Calculated properties

Formula, Symmetry, System, lab value, Functional, Volume [Å³/atom]
Co3Rh3Ru2, P3m1, -, -, PBEsol, 12.5
AsAuCa, P63/mmc, -, -, r2SCAN, 22.4
As6BGa5, P3m1, -, -, LDA, 21.0
HfN3NbZr, P-3m1, -, -, PET-OMat-S (machine-learned potential), 11.6
IrNi2Cu2Al5, Cm, +1% biaxial strain in the (001) plane, -, PET-OMat-S (machine-learned potential), 14.0
CdZnSeTe, P3m1, +2.4% uniaxial strain along [11-20], -, PBE, 29.4
BaPbZrRuO6, P4mm, -, -, PBE, 14.1
ordered Ta1.5Nb0.5O5, Pm, -, -, SevenNet-l3i5 (machine-learned potential), 17.9
zinc-blende CTi, -, -, CTi (Fm-3m): volume = 10.13 Å³/atom (diffraction), PET-OMAD-S (machine-learned potential), 12.9
GdLuO3, P3m1, -, -, PBE, 13.6
AlGa2N3, P3m1, -, -, PET-OMat-S (machine-learned potential), 11.4
CoFeMnNi, Pmm2, uniaxial strain ε = -0.8% along [100], -, MEAM (force field), 11.5
ordered Cd0.5Mg0.5Te, P3m1, -, -, PET-OMAD-S (machine-learned potential), 33.8
ordered Sn0.25Ge0.75S0.25Se0.75, Pm, -, -, rev-vdW-DF2, 23.9
PtPdTe4, C2/m, +0.8% biaxial strain in the (001) plane, -, PBEsol, 24.3
L10 FeNi, -, -, volume = 11.49 Å³/atom (diffraction), EAM (force field), 11.3